First-principles data

crystal & space group & case & expt. & theory & remark & result \\
\hline
B2 Ca1 Ni2 & Fddd & - & - & DFT-PBE & - & largest spin moment on one atom 0.000 μB \\
Mg1 O6 V2 Y1 & P2$_1$ & - & - & DFT-r2SCAN & - & largest spin moment on one atom 1.720 μB \\
Ba$_2$NiWO$_6$ (barium nickel tungstate) & Fm$\bar{3}$m & - & ordered moment 2.3 μB (perovskite, for Ni, neutron diffraction) & DFT-PBEsol & - & largest spin moment on one atom 1.580 μB \\
Bi2 Fe1 La1 O6 & R3 & - & - & DFT-r2SCAN & - & largest spin moment on one atom 4.074 μB \\
CuCl$_2$ (copper(II) chloride) & - & sheet, -3% in-plane uniaxial strain perpendicular to the shortest lattice vector & - & DFT-PBE & - & largest spin moment on one atom 0.058 μB; energy relative to the unstrained cell 1.219 meV/atom; uniaxial stress, positive in tension -0.135 N/m \\
Mo1 Se3 Ta1 Te1 & P3m1 & - & - & rev-vdW-DF2 & doubtful & largest spin moment on one atom 0.158 μB \\
NiCl2 & - & sheet, +1.2% biaxial strain in its plane & - & DFT-PBE & - & largest spin moment on one atom 1.464 μB; energy relative to the unstrained cell 2.026 meV/atom; mean in-plane stress, positive in tension 0.760 N/m \\
TaCo7 & P4/mmm & - & - & DFT-PBEsol & - & largest spin moment on one atom 1.794 μB \\
Co1 K1 Nb2 O7 & Pmc2$_1$ & - & - & PBE+U & - & largest spin moment on one atom 3.000 μB \\
Ba1 Cr1 Nb1 O6 Pb1 & F$\bar{4}$3m & - & - & DFT-PBEsol & - & largest spin moment on one atom 2.530 μB \\
spinel manganese gallate & - & uniaxial strain ε = +3% along [110] & unstrained MnGa2O4 (cubic, Fd-3m): ordered moment 3.6 μB (for Mn, 4.2 K) & LAK & - & largest spin moment on one atom 4.457 μB \\
Bi2FeAlO6 & R3 & +1.5% biaxial strain in the (0001) plane & - & B3LYP & - & largest spin moment on one atom 4.117 μB \\
Cd4 Mn1 O5 & C2/m & - & - & DFT-r2SCAN & - & largest spin moment on one atom 4.520 μB \\
Cu1 F1 I2 V1 & C2/m & - & - & DFT-PBEsol & doubtful: differences from other cells or methods may come from unequal k-meshes, smearings or other settings & largest spin moment on one atom 1.923 μB \\
Mn1 Ni1 P1 & Pnma & - & - & DFT-PBE & - & largest spin moment on one atom 2.340 μB \\
Ba1 F6 Mn1 Na1 & Cc & - & - & PBE+U & - & largest spin moment on one atom 3.820 μB \\
MnTe (manganese telluride) & Fm$\bar{3}$m & collinear AFM, moments changing sign from one (111) plane to the next & MnTe (NiAs type, P63/mmc): ordered moment 5 μB (for Mn) & DFT-PBEsol & - & largest spin moment on one atom 4.044 μB; energy relative to the ferromagnetic start -47.49 meV per Mn atom \\
Cr1 Li1 S2 & P$\bar{3}$m1 & cell parameters taken from LiTiS$_2$ & unstrained Cr1 Li1 S2 (P-3m1): ordered moment 2.26 μB (powder, for Cr, neutron diffraction) & DFT-PBE & - & largest spin moment on one atom 2.670 μB \\
Mn1 O3 V1 & R$\bar{3}$ & cell parameters taken from MnNiO$_3$ & - & DFT-HSE06 & - & largest spin moment on one atom 3.844 μB \\
MnCr$_2$O$_4$ (manganese chromite) & I4$_1$md & (100)-plane biaxial strain: +3% & - & DFT-PBE & - & largest spin moment on one atom 3.780 μB \\
manganese metagermanate ilmenite & - & - & ordered moment 4.6 μB (for Mn, at 4.2 K, by neutron diffraction, on a powder) & PBE+U & - & largest spin moment on one atom 4.498 μB \\
Cu1 F4 Fe1 & Cmmm & - & - & DFT-PBE & - & largest spin moment on one atom 3.916 μB \\
Cl2 In1 P2 V1 & Pm & (100)-plane biaxial strain: +0.5% & - & r²SCAN+rVV10 & - & largest spin moment on one atom 1.919 μB \\
MnO2 & I41/amd & - & MnO2 (P42/mnm): ordered moment 2.34 μB (for Mn) & DFT (LDA) & not the ground state & largest spin moment on one atom 2.622 μB; energy relative to the Fd-3m structure -9.86 meV/atom \\